Computed values

S2 Sb1 (space group C2/m, no. 12), atomically thin sheet, number of layers: 1 by MACE-MPA-0 (machine-learned potential) (remark: doubtful: it includes the strain energy of another functional's geometry) → formation energy per atom -0.12 eV per atom
CdZn4Te5 (space group Cm) by SevenNet-l3i5 (machine-learned potential) → volume 30.8 Å^3/atom
Bi2 Mn1 Sr1 (space group C2, no. 5) by HISS → maximum local spin moment 4.510 μ_B; vs measured: Bi2 Mn1 Sr1 (I4/mmm): ordered moment 3.75 μB (single crystal, for Mn, 10 K, single-crystal neutron diffraction)
CsNaTiO3 (space group Cmcm), Se substituting for O (6-fold site), 1 in 24 by HSE06 hybrid DFT → calculated largest gap near EF 4.257 eV, calculated energy gap between occupied and unoccupied states 4.257 eV
NbVSb4 (space group Cm), (010) surface, 3.6 Å film by r2SCAN meta-GGA → density of states within about 0.2 eV of the Fermi energy 0.472 states/eV per atom, near-EF spin polarization -10.02 %, maximum local spin moment 2.152 μ_B
Au2 Ca1 Sr1 Zn2 (11-20) (space group P-3m1, no. 164), 11.3 Å thick by BEEF-vdW → density of states within about 0.2 eV of the Fermi energy 0.543 states/eV per atom
Al2 Ba1 Ge2 La1 (space group P-3m1, no. 164), Vac_Al^{0}, supercell of 54 atoms by r2SCAN meta-GGA (remark: doubtful: the cells may differ in a second way, such as a distortion that only some of them made, so their differences needn't come from the stated change) → density of states within about 0.4 eV of the Fermi energy 0.417 states/eV per atom
Ag1 Sc4 Zn1 (110) (space group P4/mmm, no. 123), 4.6 Å thick by HSEsol → calculated bandgap energy 0.00 eV
As2 Hf1 Ni1, thin film exposing the (001) face, thickness ≈ 13 Å, indices referred to the ordered cell, Sb substituted for the outermost As by HSE06 hybrid DFT → calculated bandgap energy 0.00 eV
ordered Si1.5Ge0.5C (010) (space group Cm, no. 8), 9.3 Å thick by r2SCAN meta-GGA → density of states within about 0.2 eV of the Fermi energy 0.217 states/eV per atom
S2 Te3 Y6 Zn1 (space group C2/m, no. 12), P_S, 1-in-6 replacement by HSE06 hybrid DFT → density of states within about 0.4 eV of the Fermi energy 0.318 states/eV per atom
Ti2InN (space group R-3m), (11-20) surface, 9.2 Å film by HSE06 hybrid DFT (remark: doubtful: it includes the strain energy of another functional's geometry) → surface energy 1.72 J m-2